indium aluminum phosphide (In<sub>2</sub>AlP<sub>3</sub>) [P3m1, #156], using the In<sub>2</sub>AlAs<sub>3</sub> cell parameters by r2SCAN+rVV10 (remark: without LO-TO splitting) → highest-frequency Γ mode without LO–TO splitting 389 cm-1
Al2AsSb [P-4m2], +3% biaxial strain in the (001) plane, other dimensions held by SevenNet-l3i5 (machine-learned potential) (remark: without LO-TO splitting) → highest-frequency Γ mode without LO–TO splitting 297 cm-1
indium monotelluride (InTe) [P6<sub>3</sub>/mmc, #194], using the InSe cell parameters by PET-MAD-S 1.6+D3(BJ) (machine-learned potential) (remark: without LO-TO splitting) → highest-frequency Γ mode without LO–TO splitting 246 cm-1
ruthenium monosilicide (RuSi) [P2<sub>1</sub>3, #198], using the CoSi cell parameters by MACE-MPA-0 (machine-learned potential) (remark: without LO-TO splitting) → highest-frequency Γ mode without LO–TO splitting 543 cm-1
CsMgBi intermetallic [P4/nmm, #129] by PET-OMAD-S (machine-learned potential) (remark: without LO-TO splitting) → highest-frequency Γ mode without LO–TO splitting 229 cm-1
aluminum lead tantalum oxide (AlPb<sub>2</sub>TaO<sub>6</sub>) [Fm-3m, #225] by SevenNet-0 (machine-learned potential) (remark: without LO-TO splitting) → highest-frequency Γ mode without LO–TO splitting 811 cm-1
cadmium mercury zinc sulfide (CdHg<sub>2</sub>Zn<sub>3</sub>S<sub>6</sub>) [Cm, #8] by SevenNet-l3i5+D3(BJ) (machine-learned potential) (remark: without LO-TO splitting) → highest-frequency Γ mode without LO–TO splitting 315 cm-1
yttrium scandium indium nitride (YSc<sub>4</sub>InN<sub>6</sub>) [C2, #5] by DFT (PBE) (remark: without LO-TO splitting) → highest-frequency Γ mode without LO–TO splitting 599 cm-1
NiSnI6 [R3] by DFT-LDA (remark: without LO-TO splitting) → highest-frequency Γ mode without LO–TO splitting 176 cm-1
yttrium scandium indium nitride (YScIn<sub>2</sub>N<sub>4</sub>) [Pmmm, #47], ε_[001] = +1%, uniaxial by DFT (PBEsol) (remark: without LO-TO splitting) → highest-frequency Γ mode without LO–TO splitting 556 cm-1
thallium vanadium selenide (Tl<sub>3</sub>VSe<sub>4</sub>) [I-43m, #217] by DFT (PBE) (remark: without LO-TO splitting) → highest-frequency Γ mode without LO–TO splitting 361 cm-1; vs measured: highest zone-centre phonon 365.9 cm⁻¹ (300 K, Raman)
marcasite-type ruthenium diantimonide [Pnnm, #58], under biaxial strain of +2% in the (001) plane, other dimensions fixed by DFT (PBEsol) (remark: without LO-TO splitting) → highest-frequency Γ mode without LO–TO splitting 225 cm-1
indium monosulfide (InS), nanosheet by DFT (PBEsol) (remark: without LO-TO splitting) → highest-frequency Γ mode without LO–TO splitting 291 cm-1
cadmium hafnium tin oxide (Cd<sub>2</sub>HfSnO<sub>6</sub>) [I4/m, #87] by MACE-MPA-0 (machine-learned potential) (remark: without LO-TO splitting) → highest-frequency Γ mode without LO–TO splitting 795 cm-1
CoNiCu intermetallic [I4mm, #107] by EAM (force field) (remark: without LO-TO splitting) → highest-frequency Γ mode without LO–TO splitting 270 cm-1
Ge<sub>3</sub>Si<sub>3</sub>N<sub>8</sub> [R3, #146], using the Zr<sub>3</sub>Si<sub>3</sub>N<sub>8</sub> cell parameters by DFT (PBEsol) (remark: without LO-TO splitting) → highest-frequency Γ mode without LO–TO splitting 822 cm-1
KWN2F [P4/mmm] by PET-MAD-S 1.6 (machine-learned potential) (remark: without LO-TO splitting) → highest-frequency Γ mode without LO–TO splitting 510 cm-1
MgSiAs2 [R-3m], +1% biaxial strain in the (0001) plane by DFT (PBE) (remark: without LO-TO splitting) → highest-frequency Γ mode without LO–TO splitting 261 cm-1
WC-type MoN [P-6m2] by PET-OMAD-S (machine-learned potential) (remark: without LO-TO splitting) → highest-frequency Γ mode without LO–TO splitting 486 cm-1
InB<sub>2</sub>AlP<sub>4</sub> [Amm2, #38], +2% [001] uniaxial strain, lateral dimensions fixed by DFT (PBEsol) (remark: without LO-TO splitting) → highest-frequency Γ mode without LO–TO splitting 646 cm-1
magnesium cadmium zinc sulfide (Mg<sub>2</sub>CdZn<sub>2</sub>S<sub>5</sub>) [Imm2, #44] by r2SCAN meta-GGA (remark: without LO-TO splitting) → highest-frequency Γ mode without LO–TO splitting 397 cm-1
SiGe<sub>2</sub>C [P-4m2, #115], +1.5% [100] uniaxial strain, lateral dimensions fixed by DFT (PBEsol) (remark: without LO-TO splitting) → highest-frequency Γ mode without LO–TO splitting 566 cm-1
AuIn<sub>4</sub> intermetallic [I4/mmm, #139] by DFT (PBE) (remark: without LO-TO splitting) → highest-frequency Γ mode without LO–TO splitting 110 cm-1
tungsten trioxide (WO<sub>3</sub>) [Cmcm, #63], sheared by +4.5% between the [001] and [100] axes by DFT (PBE) (remark: without LO-TO splitting) → highest-frequency Γ mode without LO–TO splitting 968 cm-1
rubidium lanthanum tin sulfide (RbLaSn<sub>2</sub>S<sub>6</sub>) [P4/mmm, #123] by SevenNet-l3i5 (machine-learned potential) (remark: without LO-TO splitting) → highest-frequency Γ mode without LO–TO splitting 286 cm-1
TaRhCo2 [P4/mmm] by PET-OMat-S (machine-learned potential) (remark: without LO-TO splitting) → highest-frequency Γ mode without LO–TO splitting 246 cm-1
rock-salt tin monosulfide by AM05 (remark: doubtful; without LO-TO splitting) → highest-frequency Γ mode without LO–TO splitting 59 cm-1
GeCd<sub>3</sub>Zn<sub>2</sub>O<sub>6</sub> [P3m1, #156] by MACE-MPA-0 (machine-learned potential) (remark: without LO-TO splitting) → highest-frequency Γ mode without LO–TO splitting 563 cm-1
nickel disilicide (NiSi<sub>2</sub>) [Fm-3m, #225], pressurized to 1.5 GPa by r2SCAN meta-GGA (remark: without LO-TO splitting) → highest-frequency Γ mode without LO–TO splitting 339 cm-1
ZrGeSi<sub>2</sub>O<sub>8</sub> [Cmm2, #35] by rigid-ion Morse (force field) (remark: without LO-TO splitting) → highest-frequency Γ mode without LO–TO splitting 1025 cm-1
tetragonal strontium titanate by DFT (PBE) (remark: without LO-TO splitting) → highest-frequency Γ mode without LO–TO splitting 791 cm-1; vs measured: SrTiO3 (cubic perovskite, Pm-3m): highest zone-centre phonon 546 cm⁻¹ (earlier experimental reports)
ScInN2 [P-6m2], +1.2% uniaxial strain along [0001] by DFT (PBEsol) (remark: without LO-TO splitting) → highest-frequency Γ mode without LO–TO splitting 546 cm-1